Computed values

According to DFT (r2SCAN), In5 Mg6 Zn1 (space group P2/m) has a ρ of 4.98 g/cm3, a decomposition energy (negative if stable) of 27 meV atom⁻¹, a cohesive energy per atom of 2.09 eV per atom and a DOS at the Fermi level of 0.35 per eV per atom.

According to r2SCAN+rVV10, bismuth trisulfide (space group R-3m) has an interlayer sliding barrier of 2.07 meV Å⁻² and an interlayer slip barrier (harder-to-shear interface if there are two) of 2.07 meV Å⁻².

According to r2SCAN+rVV10, Ag7 As9 Bi8 (space group Pm) has a heat of formation of 0.00 eV per atom.

At the DFT (r2SCAN) level, C2 Hf1 Nb1(001) (space group P4/nmm) shows an adsorption energy of intact H2O (r²SCAN) of -0.60 eV.

According to DFT (r2SCAN), Nb1 Re5 Ta4 (space group Pm) has a V/N of 16.5 Å^3/atom.

At the hybrid DFT (HSE06) level, Bi1 O12 Tb7 (space group Pcca) shows a V/N of 15.4 Å^3/atom.

According to DFT (r2SCAN), N2 Ta1 Zr1(10-11) (space group P6_3/mmc) has an E_vac − EF of 3.04 eV.

According to DFT (r2SCAN), the (001) surface of ScW2Mo (space group P4/nmm) has a surface formation energy of 0.82 J/m2.

Experimentally, Y2O3 (cubic, Ia-3) has a static permittivity of 15. According to DFT (r2SCAN), A-type yttrium(III) oxide has a static dielectric constant ε0 of 18.7.

According to DFT (r2SCAN), ZnO2 (space group Pnnm) has a modulus of rigidity of 66 GPa and a Young's modulus of elasticity of 175 GPa.

At the a search for surface states (r2SCAN+rVV10) level, Ca2 Pb4 S7 Sr1 (space group P1) (remark: may differ on a face or cut of like energy) shows a theoretical Eg(surface, semilocal) of 2.06 eV.

According to DFT (r2SCAN), Ta2Nb2Pb2C3 (space group P-3m1) has a theoretical energy gap of 0.00 eV.

At the DFT (r2SCAN) level, BeGe3N3F5 (space group P-31m) shows a r2SCAN electronic dielectric constant of 2.86.

According to an estimate of Ce³⁺'s light (r2SCAN+U ΔSCF and a learned potential's force constants), C3 Ca1 Hf1 N6 (space group R3c) has a predicted Stokes shift ΔS of the Ce³⁺ activator of 0.19 eV and an est. emission FWHM per band (Ce³⁺ doublet, 300 K) of 183 meV.

At the hybrid DFT (HSE06) level, Li4TiO4 (space group Cmcm) shows a theoretical lowest direct bandgap of 6.62 eV, a ρ of 2.61 g/cm3 and a decomposition energy (negative if stable) of -13 meV atom⁻¹.

At the DD-r2SCANH with spin-orbit coupling level, O8 P1 Ta1 Y2 (space group I-4m2) shows a theoretical energy gap of 7.78 eV.

At the hybrid DFT (HSE06) level, Lu1 O9 Ta3 (space group P2_1/m) shows a theoretical energy gap of 4.98 eV.

According to the study of a defect (r2SCAN, along one configuration coordinate), boron on the silicon site in Al1 C3 N1 Si3 (space group P3m1) has a width of the acceptor-related luminescence band at room temperature of 0.61 eV and a Huang-Rhys factor of the defect of 15.3.

According to DFT (r2SCAN), Ni9 Si1 Te2(110) (space group I4/mmm) (spin polarisation off) has an E_vac − EF of 4.32 eV.

At the r2SCAN+rVV10 level, Ga1 Ge7 Sc3 Te1 Zr6 (space group Pmmn) shows a heat of formation of -0.93 eV per atom.

According to DFT (r2SCAN), B2 nickel monoaluminide(211) (spin polarisation off) has a surface formation energy of 2.07 J/m2.

At the DFT (r2SCAN) level, Ge1 O8 Sn3(110) (space group Cmmm) shows a surface formation energy of 1.38 J/m2.

At the DFT (r2SCAN) level, UZrC2 (space group Fd-3m) shows a V/N of 14.2 Å^3/atom.

At the DFT (r2SCAN) level, zirconium diarsenide (space group P4/nmm) shows a modulus of rigidity of 52 GPa and a Young's modulus of elasticity of 136 GPa.

Experiment gives SrTiO3 (Pm-3m) a volume of 11.91 Å³/atom (diffraction). According to DFT (r2SCAN), cubic strontium titanium oxide has a V/N of 11.9 Å^3/atom.

At the DFT (r2SCAN) level, B4 H2 N4 O7 Si4 (space group P-1) shows a r2SCAN electronic dielectric constant of 2.51.

At the r2SCAN+rVV10 level, Ca6 Mg1 Rh2 (space group Immm) shows an incompressibility of 34 GPa.

According to DFT (r2SCAN), Ga2 O16 Zn13 (space group R-3m) has a ρ of 6.70 g/cm3 and a cohesive energy per atom of 3.84 eV per atom.

At the DFT (r2SCAN) level, Ni4 Th3 Zr1 (space group Pmm2) shows an incompressibility of 95 GPa.

According to DFT (r2SCAN), Fe2 Mn3 Ni2 Ru1 Zr4 (space group Amm2) has a V/N of 15.1 Å^3/atom.

At the DFT (r2SCAN) level, Ga3 Lu1(20-21) (space group P6_3/mmc) shows a surface formation energy of 1.02 J/m2.

According to DFT (r2SCAN), Be3 Ir4 V1 (space group Pmmn) has a V/N of 11.7 Å^3/atom.